First-principles data

| compound | symmetry | case | theory | remark | result | measured |
|---|---|---|---|---|---|---|
| GaAl3AsSb3 | P3m1 | +1% biaxial strain in the (10-10) plane | PBEsol | - | strain energy 1.852 meV/atom; average in-plane stress (σ_xx + σ_yy)/2 (tensile > 0) 1.099 GPa | - |
| C4H6N2S2Sn | Pmmn | at 1 GPa | HSE06+D3 | - | CBM effective mass 0.97 m0 | - |
| hafnium titanium oxide (Hf3TiO8) | I-42m | - | HSE06 | - | calculated energy band gap 5.24 eV | - |
| C13H6Se12 | P-1 | - | TM | - | CBM effective mass 1.96 m0 | - |
| PuGa3 | Pm-3m | - | LDA | doubtful: the result may have an error that comes from the set-up or the analysis | largest on-site spin moment 4.736 Bohr magnetons | - |
| rubidium manganese chloride (Rb2MnCl6) | Fm-3m | spins parallel | HSE06+SOC | - | largest on-site spin moment 3.243 Bohr magnetons; max. abs. orbital moment on a single atom 0.003 Bohr magnetons | - |
| strontium selenide (Sr4Se3) | R-3m | - | BEEF-vdW | - | calculated energy band gap 0.00 eV | - |
| ReMoPAs3 | Cm | - | HISS | - | calculated energy band gap 0.00 eV | - |
| TaW7 intermetallic | P4/mmm | +2% biaxial strain in the (100) plane | LDA | - | DOS within ~0.2 eV of E_F 0.389 states/eV per atom; strain energy 20.14 meV/atom; average in-plane stress (σ_xx + σ_yy)/2 (tensile > 0) 9.988 GPa | - |
| tantalum phosphide (TaP) | P-62m | - | AM05 | - | calculated energy band gap 0.00 eV | TaP (I41md): band gap 0 eV (metallic, no gap) |
| MgLaYAl | P-43m | - | vdW-DF2 | - | K_0 43 GPa | - |
| Ir4Pt6Ni2CuAu3 | P1 | on the lattice of Co4Pt6Ni2CuAu3 | HSE06 | - | calculated energy band gap 0.00 eV | - |